At the SCAN level, Ta3AlC2 [P6_3/mmc] (uniaxial [0001] strain of -2.25%) shows a density of states within about 0.4 eV of the Fermi level of 0.202 states/eV per atom.

According to r2SCAN meta-GGA, Mo3ReS8 [Imm2] (uniaxial [100] strain of +1.5%) (remark: doubtful) has a density of states within about 0.4 eV of the Fermi level of 0.243 states/eV per atom.

At the LAK level, Hf3ZrMoWN6 [R3] (biaxially strained by +2.4% in the (0001) plane) shows a density of states within about 0.4 eV of the Fermi level of 0.442 states/eV per atom.

According to LAK, Ti3Mo3Al2C4 [P3m1] (P = 10 GPa) has a density of states within about 0.4 eV of the Fermi level of 0.375 states/eV per atom.

At the vdW-DF-cx level, thiospinel FeCr2S4 shows a density of states within about 0.4 eV of the Fermi level of 0.488 states/eV per atom, a spin polarisation near the Fermi level of 87.97 % and a largest spin moment on one atom of 3.074 μB. Measurements on it find an ordered moment of 3.69 μB (for Fe, 4 K, neutron powder diffraction).

At the PBE+D3(BJ) level, TaMo3S5Te3 [Pm] (uniaxial [100] strain of +0.8%) shows a density of states within about 0.4 eV of the Fermi level of 0.301 states/eV per atom, an energy relative to the unstrained cell of 0.476 meV/atom and a uniaxial stress, positive in tension of 1.154 GPa.

According to r2SCAN meta-GGA, TaNbN2 [P-62m] has a density of states within about 0.4 eV of the Fermi level of 0.065 states/eV per atom.

According to r2SCAN meta-GGA, Ti12In2TlSn [P-6m2] has a density of states within about 0.4 eV of the Fermi level of 1.070 states/eV per atom.